LAK predicts that Ga1 In3 Se2 Te2 (C2) (-2.4% uniaxial deformation along [001], cell otherwise fixed) has a computed smallest direct gap of 1.221 eV.

As measured, Ag2 Al1 Sc1 (Fm-3m) has a volume of 17.68 Å³/atom (diffraction). revTPSS predicts that Ag2 Al1 Sc1 (Fm$\bar{3}$m) has an average volume per atom of 17.4 Å³ per atom.

PET-MAD-S 1.6 (machine-learned potential) predicts that β1-V$_2$H ((001) biaxial strain, ε = -1.5%) has a strain energy of 2.958 meV per atom and a direction-averaged in-plane stress σ$_{ip}$ (positive for tension) of -3.351 GPa.

DFT-PBE gives HfTa3Nb2N6 (P3m1) (remark: doubtful: it includes the strain energy of another functional's geometry) a formation energy from the elements of -1.15 eV/atom.

MACE-MPA-0 (machine-learned potential) predicts that Al2 Ba1 O6 Pb1 (R32) has a frequency of the lowest Γ-point optical mode (negative values denote imaginary frequencies) of -134.8 cm⁻¹.

optB88-vdW gives AlB2-type HfB2 (P6/mmm) (+1.6% uniaxial strain along [0001], other dimensions held) a density of electronic states g(E) within roughly 0.2 eV on either side of the Fermi level of 0.102 states/eV per atom, a strain energy of 3.349 meV per atom and a uniaxial normal stress (compression negative) of 6.668 GPa.

PBE+U gives NaCoInF6 (P321) an a-axis length of 9.400 Å and a c-axis lattice parameter of 4.808 Å.

DFT-PBE predicts that Al1 Ga4 Sb5 (I$\bar{4}$m2) has an average volume per atom of 30.1 Å³ per atom.